Simulation summary

Within DFT (PBEsol), InGaAs2 (space group P3m1) (remark: doubtful) is found to have a single-crystal elastic constant C44 of 26.09 GPa, a ν (Hill average) of 0.289, an estimated Vickers hardness (empirical correlation) of 4.482 GPa, a longitudinal wave speed c$_{L}$ in a polycrystal of 4.275 km s⁻¹, a polycrystalline transverse sound velocity of 2.330 km s⁻¹ and a Debye temperature from elastic wave velocities of 263.3 K. t-hafnium dioxide was studied in r2SCAN meta-GGA, where its atomic volume equals 11 A^3/atom. In the lab, HfO2 (P21/c) shows a volume of 11.53 Å³/atom (diffraction). GeC$_{5}$ (space group P3m1) was studied in DFT-LDA, where its hole effective mass (harmonic mean over directions) equals 0.473 mₑ. Within DFT (PBE), ScInN$_{2}$ (space group R-3m) (remark: without LO-TO splitting) is found to have an ω$_{max}$(Γ) of 564 cm^-1. Within DFT (PBE), VHfTaC$_{3}$ (space group P-3m1) is found to have an atomic volume of 11 A^3/atom. Within BLYP, NaHMn$_{2}$O$_{5}$ (space group Cm) (remark: not the ground state; doubtful: it includes the strain energy of another functional's geometry) is found to have a formation enthalpy of -1.7 eV per atom. Within r2SCAN meta-GGA, β-SbO2 (space group C2/c) is found to have a theoretical direct band gap of 2.757 eV. Measurements on SbO2 (Pna21) find a band gap of 3.26 eV (powder, UV-vis absorption at room temperature). neodymium oxyselenide (space group P-3m1) (+2% biaxial strain in (0001), no Poisson relaxation) was studied in PET-OMat-S (machine-learned potential), where its strain-induced change in total energy equals 10.79 meV/atom and its average of the two in-plane principal stresses (tension taken as positive) equals 4.134 GPa. Within PBEsol+SOC, L10 PtHg is found to have a density of electronic states g(E) within roughly 0.2 eV on either side of the Fermi level of 0.269 states/eV per atom and an average band velocity magnitude at E$_{F}$ of 10.11 10⁵ m/s. SnSrHf$_{2}$O$_{6}$ (space group Pmm2) was studied in DFT (PBEsol) (remark: doubtful), where its hole effective mass (harmonic mean over directions) equals 1.351 mₑ. Within rigid-ion Morse (force field), Mg$_{4}$ZnO$_{5}$ (space group R-3m) (+1.5% (10-10) biaxial strain) is found to have an atomic volume of 10 A^3/atom. Within MACE-MPA-0 (machine-learned potential), GaAlBi2 (space group P3m1) (remark: without LO-TO splitting) is found to have an ω$_{max}$(Γ) of 242 cm^-1. Within DFT-LDA, Ga$_{2}$AlBP$_{4}$ (space group Cm) is found to have an atomic volume of 17 A^3/atom. Within DFT (PBE), TaWSi$_{4}$ (space group C2/m) (-3% strain applied along the [100] axis) is found to have a theoretical electronic band gap of 0.0 eV. cubic perovskite lead metastannate was studied in DFT (PBE), where its atomic volume equals 14 A^3/atom. Measurements on PbSnO3 (Fd-3m) find a volume of 15.39 Å³/atom (diffraction). Within PBE+D3(BJ), W2Nb2Se7Te (space group Pm) is found to have a density of electronic states g(E) within roughly 0.4 eV on either side of the Fermi level of 0.471 states/eV per atom.